Task: estimate the r2SCAN result for orthorhombic Ir3Zn (space group Imm2).
Answer: formation energy -0.12 eV/atom

Q: What does PBE give for BaLu4Rh5 (space group P4/mmm)?
A: The formation energy is -0.73 eV/atom.

Task: estimate the r2SCAN result for NpWO6 (space group P-1).
Answer: formation energy -2.61 eV/atom

Q: What does r2SCAN+rVV10 give for orthorhombic SrYO2Cl (space group Cmcm)?
A: The formation energy is -3.25 eV/atom.

Task: estimate the r2SCAN result for monoclinic Cu2Zn2S3 (space group Cm).
Answer: formation energy -0.60 eV/atom

Q: What does r2SCAN give for tetragonal YPd2Si2 (space group I4/mmm)?
A: The formation energy is -0.98 eV/atom.

Q: What does r2SCAN+rVV10 give for monoclinic strontium metavanadate (space group C2/m)?
A: The formation energy is -2.83 eV/atom.

Task: estimate the r2SCAN+rVV10 result for monoclinic calcium metavanadate (space group C2/m).
Answer: formation energy -2.84 eV/atom
Measurements on it find a formation enthalpy of -2329 kJ/mol (298 K, Kubaschewski's thermochemical tables).

Task: estimate the PBE result for tetragonal Sr2NbMo3P4 (space group P4_2/mcm).
Answer: formation energy -0.70 eV/atom

Q: What does r2SCAN give for tetragonal ThOsSi (space group P4/nmm)?
A: The formation energy is -0.74 eV/atom.

Task: estimate the r2SCAN result for tetragonal MgTiIr2Sb2 (space group P-4m2).
Answer: formation energy -0.68 eV/atom

Q: What does r2SCAN give for Ba3Pd8 (space group R3m)?
A: The formation energy is -0.49 eV/atom.

Task: estimate the r2SCAN result for tetragonal CsNdHf2O6 (space group P4/mmm).
Answer: formation energy -3.37 eV/atom

Task: estimate the r2SCAN+rVV10 result for NaTe2O4Cl (space group P4/mmm).
Answer: formation energy -1.27 eV/atom

Task: estimate the r2SCAN+U result for tetragonal Ba2CuFeO5 (space group P4/mmm).
Answer: formation energy -2.08 eV/atom

Q: What does r2SCAN+rVV10 give for tetragonal LaSnTe3 (space group P4/nmm)?
A: The formation energy is -1.07 eV/atom.